Crystal, Space group, System, Functional, Remark, Result, experiment
TiSnP2N6, Imm2, -, PBE, -, conduction-band effective mass 0.79 m0, -
Ta3CN2 (010), Amm2, 4.6 Å film, rev-vdW-DF2, doubtful: it includes the strain energy of another functional's geometry, surface energy σ 3.68 J/m², -
chromium silicon telluride, R-3, "ultrathin sheet, 1 layer", rev-vdW-DF2, -, cleavage energy 0.32 J/m², -
α-gallium telluride, -, "ultrathin sheet, 2 layers", PBE+D3(BJ), -, cleavage energy 0.35 J/m², -
CoNiGeSi (010), P21/m, 6.5 Å film, PBEsol, -, average nearest-neighbor distance ⟨d_NN⟩ 2.241 Å; extent of the slab's atomic coordinates along the surface normal 4.936 Å; minimum distance between any two atoms 2.193 Å, -
InGa2As3, Imm2, -, r²SCAN, -, calculated energy band gap 0.50 eV, -
zinc-blende GaP, F-43m, "(110) surface, 11.5 Å film", PBE0@PBE, -, calculated minimum direct band gap 3.103 eV, bulk GaP (F-43m): smallest direct gap = 2.77 eV (E0 transition)
antiperovskite Sr3PbO, Pm-3m, -, PBEsol, -, bulk modulus B 47 GPa, -
NbMoSe3Te, P3m1, "scandium-on-niobium substitution (Sc_Nb), 1 in 4", PBEsol, doubtful: it includes the strain energy of another functional's geometry, energy of substitution -0.74 eV, -
MgHfTiO5, Amm2, -, LDA+U, doubtful, conduction-band effective mass 3.25 m0, -
gallium arsenide (110), -, 6.0 Å film, PBEsol+D3(BJ), -, ionization potential (IP) 5.02 eV, "ionisation energy = 5.49 eV ((110) face, photothreshold)"
ZrTaC2 (11-20), R-3m, 8.0 Å film, LDA, doubtful: it includes the strain energy of another functional's geometry, surface energy σ 3.80 J/m², -
ordered Ge0.75Sn0.25, P-4m2, "aluminum-on-germanium substitution (Al_Ge) (next to 4 Ge), 16.7% Al", LDA, -, electronic density of states near the Fermi level (within about 0.4 eV) 0.343 states/eV per atom, -
iron, Fd-3m, -, MEAM (force field), -, V/N 12.3 A^3/atom, "Fe (Im-3m): volume = 11.70 Å³/atom (8 K, diffraction)"
ordered Sc0.875Al0.125N, Cmmm, "neutral vacant scandium site (Va_Sc) (site 2 of 3), 32-atom cell", LDA, -, average outward displacement of the defect's nearest neighbors 0.126 Å; maximum host-atom displacement 0.195 Å, -
CdHgSSe, P3m1, -, PET-OMAD-S (machine-learned potential), -, bulk modulus B 53 GPa, -